crystal; space group; system; theory; remark; result; lab value
Sn2PtSe6; P-31m; sheet, 1 layer; r2SCAN+rVV10+SOC; -; cleavage energy 0.27 J/m2; -
Sr5BiAs2; I4/mcm; neutral As vacancy, 32-atom cell; DFT-HSE06; -; density of states within about 0.4 eV of the Fermi level 0.292 states/eV per atom; -
Ba4SbTe2Cl; I4/mmm; (100) surface, 6.9 Å film; DFT-PBEsol; -; ionization energy 3.31 eV; -
B1 SrS; -; -; rVV10; doubtful: it includes the strain energy of another functional's geometry; formation energy -2.34 eV/atom; formation enthalpy -472.4 kJ/mol (298 K)
Y3Cu8Ga; Cm; Ta-for-Y substitution (TaY) (next to 12 Cu, 1 Ga and 3 Y), 1 out of 9; rev-vdW-DF2; -; density of states within about 0.4 eV of the Fermi level 0.583 states/eV per atom; -
Ni5Ge3; P63/mcm; Sb substituting for Ge, 1 in 12; SOGGA; doubtful: it includes the strain energy of another functional's geometry; substitution energy 1.09 eV; -
CdSe; C2; -; bond-order (force field); -; volume 25.0 Å³/atom; CdSe (P63mc): volume 28.05 Å³/atom (diffraction)
ordered Sn0.5Ge0.5Se2; P-42c; (101) surface plane, thickness t = 10.1 Å; DFT-HSE06; -; ionization energy 6.13 eV; -
Cs2U2O7; C2/m; neutral O vacancy (VO) (4-fold site), 33 atoms per supercell; DFT-PBEsol; doubtful: differences from other cells or methods may come from unequal k-meshes, smearings or other settings; largest spin moment on one atom 0.752 μB; -
BaMgTe2O7; Ama2; -; DFT-PBEsol; -; "calculated widest gap near the Fermi level 2.119 eV; calculated gap between filled and empty levels 2.119 eV"; -
Co3Zn; R-3m; (10-10) surface, 4.3 Å film; PET-OMat-S (machine-learned potential); -; surface energy 1.88 J/m2; -
γ-ZrH; -; (101) surface plane, thickness t = 10.8 Å; r2SCAN+rVV10; -; density of states within about 0.2 eV of the Fermi level 0.664 states/eV per atom; -
Ga7Te10; R32; P-for-Te substitution (PTe) (site 3 of 5), 1 out of 20; DFT-r2SCAN; -; "lattice constant a 14.87 Å; lattice constant c 17.98 Å; mean distance from the doped site to its 2 nearest neighbours 2.363 Å; change in volume per atom 1.986 %"; -
Sc3ZrO; Pm-3m; neutral Sc vacancy (VSc), 40 atoms per supercell; r2SCAN+SOC; -; density of states within about 0.4 eV of the Fermi level 1.282 states/eV per atom; -
Ti3CN2; P4/nmm; -; MACE-MPA-0 (machine-learned potential); -; formation energy -1.49 eV/atom; -
Sr2MgPt4Ga3; P-4m2; neutral Pt-on-Mg antisite defect (PtMg), pure-element reservoirs, 40-atom supercell; DFT-HSE06; doubtful: it includes the strain energy of another functional's geometry; formation energy 0.53 eV; -